DFT results

compound  space group  case  experiment  functional  remark  result
C6H8Cl2N2Pd  #13  under biaxial strain of +1% in the (010) plane  C6H8Cl2N2Pd (P2/c): a = 7.073, b = 10.408, c = 6.702 Å (single crystal, 296 K, single-crystal X-ray diffraction, on the paper's own axes)  r²SCAN+rVV10  -  unit-cell parameter a 7.001 angstrom; b 10.35 angstrom; unit cell dimension c 6.633 angstrom; density ρ 2.197 g/cm3; average nearest-neighbor distance 1.278 angstrom; minimum first-shell distance around N 1.024 angstrom
C4HClN2S2  #14  pressurized to 1 GPa  -  rVV10  without LO-TO splitting  maximum zone-center phonon frequency (no LO-TO splitting) 3082 cm^-1
Cs2H2Te  C2/c  -  -  HSE06 hybrid DFT  -  computed band gap 3.48 eV
Ag7Ga  #69  -  -  rMS-RPBEl  -  ΔHf -0.02 eV atom⁻¹
BaCe4Y4  #139  -  -  HSE06 hybrid DFT  -  average DOS within approximately ±0.2 eV of the Fermi level 1.577 states/eV per atom
Y2Co5P2  P4/mmm  -1.5% biaxial strain in the (001) plane  -  PBEsol+DMFT  -  largest long-lived d-shell local moment in the paramagnetic state 0.418 Bohr magnetons; largest instantaneous d-electron local moment 1.454 Bohr magnetons; mass enhancement m*/m 1.531
ordered K0.5Rb0.5CdSbCl6  #5  -  -  r2SCAN meta-GGA  -  volume 31.7 Å³/atom
TaSi7C3Ge5  #160  -  -  r2SCAN meta-GGA  -  density ρ 4.676 g/cm3; average nearest-neighbor distance 2.128 angstrom; unit-cell parameter a 3.616 angstrom; unit cell dimension c 73.08 angstrom; average Ta-site bond length (3 nearest neighbors) 2.158 angstrom